Computed values

formula  space group  case  theory  remark  result  experiment
ScHf2Fe9  R-3m  -  PBEsol+DMFT  -  max. long-lived d moment (PM state) 1.175 μB; maximum instantaneous local moment of a d shell 2.075 μB; m*/m_band 2.224  -
LaYbH2O4  Pm, monoclinic  biaxially strained by -2.4% in the (100) plane  HSE06  -  V/N 11.4 A^3/atom  -
Mg2LaSbO6  R3, rhombohedral  -  SevenNet-0 (machine-learned potential)  -  formation enthalpy -2.49 eV atom⁻¹  -
Hf3Pt2NiAl3  P-62m, hexagonal  -  WC  -  calculated band gap Eg 0.00 eV  -
Pt2Al  Pmma, orthorhombic  +3% biaxial strain parallel to (001), zero out-of-plane strain  MEAM (force field)  -  strain energy per atom 41.62 meV per atom; average in-plane stress (tensile positive) 14.10 GPa  -
Hf3Ga3Al2  Pmmm  -  r²SCAN  -  formation enthalpy -0.45 eV atom⁻¹  -
Zn2CdMg4STe6  Cm, monoclinic  -  r²SCAN  -  hole conductivity effective mass (directional harmonic mean) 0.413 mₑ  -
wurtzite CdTe  -  +4.5% shear deformation between [0001] and [11-20]  r²SCAN  -  conduction-band effective mass 0.09 mₑ  unstrained CdTe (F-43m): electron mass = 0.11 m_e (density-of-states)
Ba2PH  P4/nmm, tetragonal  -  PET-OMat-S (machine-learned potential)  -  formation enthalpy -0.76 eV atom⁻¹  -
Ta6W5Nb  Immm  -  r²SCAN  -  V/N 17.0 A^3/atom  -
CaIn2SiO6  Cc, monoclinic  under 8 GPa  HSE12  -  calculated direct gap Eg,dir 4.486 eV  -
CO2  R-3m, rhombohedral  under 0.5 GPa  DD-PBE0  -  calculated band gap Eg 11.89 eV  -
C16H16N2S4  P-1  at 2 GPa  optB88-vdW  doubtful  conduction-band effective mass 2.34 mₑ  -
VCr2GaB4  Pmmm  -  LDA  -  mean density of states in a window of roughly ±0.2 eV centred on EF 0.480 states/eV per atom  -
B20 RuGe  P213  +1.5% uniaxial strain along [001], other dimensions held  r²SCAN  doubtful: the gap is so narrow that the bands may be crossed or inverted  calculated direct gap Eg,dir 0.274 eV  unstrained RuGe (B20 cubic, P213): band gap = 0.15 eV (ceramic, electrical resistivity)
RhPdNi2Ga2  P4mm, tetragonal  -  PET-OMat-S (machine-learned potential)  without LO-TO splitting  top zone-centre optical mode 254 cm^-1  -
WMoO6  P3m1, trigonal  P3m1 chemical order, 67% hetero-pairs  v2-sregTM  -  conduction-band effective mass 1.01 mₑ  -
AuAlGeSe4  I-4, tetragonal  -  MS2  -  conduction-band effective mass 0.15 mₑ  -
orthorhombic La2CuO4  -  biaxially strained by -3% in the (001) plane  r²SCAN  -  mean density of states in a window of roughly ±0.4 eV centred on EF 0.153 states/eV per atom; strain energy per atom 18.88 meV per atom; average in-plane stress (tensile positive) -7.354 GPa  -
HfCoGa2  Cmcm  -1% biaxial strain in the (100) plane  r²SCAN  -  longest Co–X distance (X = first-shell neighbor) 2.875 angstrom; εzz (z normal to the (100) plane) 0.940 %  -
MgPd5AlGa  I4mm, tetragonal  -  LDA  -  mean density of states in a window of roughly ±0.2 eV centred on EF 0.352 states/eV per atom  -
PbZnTe2  R3m, rhombohedral  biaxially strained by +2% in the (0001) plane  LDA  without LO-TO splitting  top zone-centre optical mode 208 cm^-1  -
BaSe2O  P-42_1m, tetragonal  -  HSE06  -  calculated band gap Eg 1.04 eV  -
SnBi4S7  P-3m1  -  rev-vdW-DF2  -  formation enthalpy -0.49 eV atom⁻¹  -
Ru5Pt4  I4/mmm  +1% uniaxial strain along [110]  HSE06  -  V/N 14.1 A^3/atom  -
Hf3VNi4  P4/mmm, tetragonal  -  GGA-PBEsol  -  density ρ 11.73 g cm⁻³; average nearest-neighbour interatomic distance 2.642 angstrom; lattice parameter a 3.119 angstrom; c-axis lattice parameter 11.94 angstrom; average first-shell bond length around the Ni site 2.659 angstrom  -
Bi2TeO6  Cmce, orthorhombic  ε_[010] = +1%, uniaxial  DD-r²SCANH  -  calculated direct gap Eg,dir 3.236 eV  -
TiB  I4_1/amd, tetragonal  -  optPBE-vdW  -  formation enthalpy -0.80 eV atom⁻¹  TiB (Pnma): formation enthalpy = -158.8 kJ/mol (literature value)
ScNbMnFe  P4_2/mmc, tetragonal  -  PET-OMat-S (machine-learned potential)  -  frequency of the lowest Γ-point optical mode (negative values denote imaginary frequencies) 117.7 cm^-1  -
CdZnS2  P4/mmm, tetragonal  -  GGA-PBEsol  -  elastic Debye temperature θD 343.8 K  -
RhCo3Al4  P4/mmm  +1.5% uniaxial strain along [001]  r²SCAN  -  calculated band gap Eg 0.00 eV  -
Pd4AgGa  Cmmm, orthorhombic  -  GGA-PBEsol  without LO-TO splitting  top zone-centre optical mode 222 cm^-1  -